Within r2SCAN, B20 RhSi in P213 is found to have a V/N of 12.8 Å³/atom. Experimentally, RhSi (P21/c) has a volume of 13.04 Å³/atom (diffraction).